{"compound": "Zn4MnSe4Te", "space_group": "I-4", "system": "on the lattice of Cd4MnSe4Te", "method": "r2SCANh", "largest atomic spin magnetic moment [Bohr magnetons]": 4.564}
{"compound": "Mn3Cu3Se8", "space_group": "R-3m", "system": "spins up-up-down", "method": "DFT-PBEsol", "largest atomic spin magnetic moment [Bohr magnetons]": 2.665, "energy difference ΔE with respect to the FM-initialised solution [meV per Mn atom]": 29.71, "D(E) averaged from about 0.4 eV below to about 0.4 eV above EF [states/eV per atom]": 0.592, "spin polarization ratio near the Fermi energy [%]": -4.53}
{"compound": "Ca2RhZnO6", "space_group": "C2/m", "system": "at 10 GPa", "method": "DFT-HSE06", "largest atomic spin magnetic moment [Bohr magnetons]": 1.585}
{"compound": "Ba2UMnS6", "space_group": "Fm-3m", "method": "AM05", "largest atomic spin magnetic moment [Bohr magnetons]": 3.753}
{"compound": "ErOF", "space_group": "R-3m, No. 166", "method": "rVV10", "largest atomic spin magnetic moment [Bohr magnetons]": 2.899}
{"compound": "Ag2Cu2O3", "space_group": "I41/amd", "system": "at 9 GPa", "method": "DFT-HSE06", "remark": "doubtful", "largest atomic spin magnetic moment [Bohr magnetons]": 0.688}
{"compound": "C14H10Cl4FeO2S7", "space_group": "P-1, No. 2", "method": "TASK", "largest atomic spin magnetic moment [Bohr magnetons]": 4.041}
{"compound": "Ni3Pt2Mo3Mn2", "space_group": "P4/mmm, No. 123", "system": "(110) biaxial strain, ε∥ = +2%, ε⊥ = 0", "method": "DFT-r2SCAN", "remark": "doubtful", "largest atomic spin magnetic moment [Bohr magnetons]": 4.009, "half-trace of the in-plane stress tensor (compression negative) [GPa]": 8.172}
{"compound": "CrMgSi4O10", "space_group": "P4/ncc, No. 130", "method": "PBEsol+SOC", "largest atomic spin magnetic moment [Bohr magnetons]": 3.550, "largest absolute orbital contribution to an atom's magnetic moment [Bohr magnetons]": 0.040}
{"compound": "rhombohedral CrLaO3", "system": "biaxially strained by +1.5% in the (10-10) plane", "experiment": "unstrained CrLaO3 (orthorhombic perovskite, Pnma): ordered moment 2.5 μB (for Cr, neutron diffraction)", "method": "DFT-PBEsol", "largest atomic spin magnetic moment [Bohr magnetons]": 2.540, "strain-induced change in total energy [meV per atom]": 1.492, "half-trace of the in-plane stress tensor (compression negative) [GPa]": 2.091}
{"compound": "H4CuO2F2", "space_group": "C2/m, No. 12", "experiment": "ordered moment 0.8 μB (for Cu, neutron diffraction)", "method": "MS-PBEl", "largest atomic spin magnetic moment [Bohr magnetons]": 0.771, "median energy of optical transitions [eV]": 13.44}
{"compound": "Ag2MnGeS4", "space_group": "I-4", "system": "spins parallel", "method": "rVV10", "largest atomic spin magnetic moment [Bohr magnetons]": 4.124}
{"compound": "InNd2NO3", "space_group": "I4mm, No. 107", "method": "mTASK", "largest atomic spin magnetic moment [Bohr magnetons]": 2.979}
{"compound": "Sr3MnN3", "space_group": "P63/m", "method": "DFT-HSE06", "largest atomic spin magnetic moment [Bohr magnetons]": 1.848}
{"compound": "IrPt9Mg2", "space_group": "P4/mmm, No. 123", "method": "DFT-r2SCAN", "remark": "doubtful", "largest atomic spin magnetic moment [Bohr magnetons]": 0.899}
{"compound": "FeCaAs2O6", "space_group": "R3, No. 146", "method": "DFT-HSE06", "largest atomic spin magnetic moment [Bohr magnetons]": 4.196, "median energy of optical transitions [eV]": 6.306}
{"compound": "Cu3FeS4", "space_group": "I-42m", "method": "HISS", "largest atomic spin magnetic moment [Bohr magnetons]": 3.663}
{"compound": "CuMoO4", "space_group": "Cmcm", "system": "+2.4% uniaxial strain along [100], other dimensions held", "method": "DFT-r2SCAN", "largest atomic spin magnetic moment [Bohr magnetons]": 0.689, "strain-induced change in total energy [meV per atom]": 4.509, "uniaxial tensile stress (negative in compression) [GPa]": 5.059}
{"compound": "H4FeO2Br2", "space_group": "C2/m, No. 12", "system": "udud magnetic order", "method": "DFT (LDA)", "largest atomic spin magnetic moment [Bohr magnetons]": 3.481, "energy relative to the FM-initialized state [meV per Fe atom]": 2.795}
{"compound": "Na2IrF6", "space_group": "P-31m", "system": "+0.5% biaxial strain in the (0001) plane", "method": "DFT-HSE06", "largest atomic spin magnetic moment [Bohr magnetons]": 0.633, "strain-induced change in total energy [meV per atom]": 0.123, "half-trace of the in-plane stress tensor (compression negative) [GPa]": 0.296}
{"compound": "CrAgP2S6", "space_group": "P2/c, No. 13", "system": "uniaxially strained by +1.2% along [001]", "method": "r2SCAN+rVV10", "remark": "not the ground state", "largest atomic spin magnetic moment [Bohr magnetons]": 3.036, "strain-induced change in total energy [meV per atom]": 0.856, "uniaxial tensile stress (negative in compression) [GPa]": 1.217}
{"compound": "PdCo2SiO4", "space_group": "Fmm2, No. 42", "system": "(001) biaxial strain, ε∥ = +3%, ε⊥ = 0", "method": "DFT-PBEsol", "largest atomic spin magnetic moment [Bohr magnetons]": 2.297, "strain-induced change in total energy [meV per atom]": 18.70, "half-trace of the in-plane stress tensor (compression negative) [GPa]": 8.401}
{"compound": "CoTaBaO6", "space_group": "P312, No. 149", "system": "cell parameters taken from BaTaRhO6", "method": "DFT-HSE06", "largest atomic spin magnetic moment [Bohr magnetons]": 1.955}
{"compound": "AgEuTeF", "space_group": "P4/nmm, No. 129", "method": "DFT-PBEsol", "largest atomic spin magnetic moment [Bohr magnetons]": 6.638}
{"compound": "U3O8", "space_group": "Cmmm, No. 65", "system": "biaxially strained by +1.5% in the (010) plane", "method": "HISS", "largest atomic spin magnetic moment [Bohr magnetons]": 0.857}
{"compound": "CrRbSe2", "space_group": "R-3m, No. 166", "system": "spin-parallel state", "method": "DFT-PBEsol", "largest atomic spin magnetic moment [Bohr magnetons]": 2.998}
{"compound": "NiHfSr2O6", "space_group": "P4/mmm, No. 123", "system": "biaxially strained by -0.75% in the (110) plane", "method": "DFT-PBEsol", "largest atomic spin magnetic moment [Bohr magnetons]": 0.001, "strain-induced change in total energy [meV per atom]": 1.458, "half-trace of the in-plane stress tensor (compression negative) [GPa]": -2.402}
{"compound": "FeLiC2O6", "space_group": "R-3, No. 148", "method": "AM05", "remark": "not the ground state", "largest atomic spin magnetic moment [Bohr magnetons]": 4.021}
{"compound": "CoHgF2", "space_group": "R-3m", "system": "spins parallel", "method": "vdW-DF2", "largest atomic spin magnetic moment [Bohr magnetons]": 2.483}
{"compound": "ordered MnSe0.5Te0.5", "space_group": "Pmmn, No. 59", "system": "biaxially strained by +3% in the (001) plane", "method": "DFT-HSE06", "remark": "not the ground state", "largest atomic spin magnetic moment [Bohr magnetons]": 4.579}
{"compound": "MnGa2Se4", "space_group": "I-4", "system": "spins parallel", "experiment": "MnGa2Se4 (I-4): ordered moment 4.8 μB (for Mn, neutron powder diffraction at 4.2 and 3 K)", "method": "DFT-PBEsol", "largest atomic spin magnetic moment [Bohr magnetons]": 4.161}
{"compound": "CuMoF6", "space_group": "R-3", "method": "DFT-HSE06", "remark": "doubtful", "largest atomic spin magnetic moment [Bohr magnetons]": 1.633}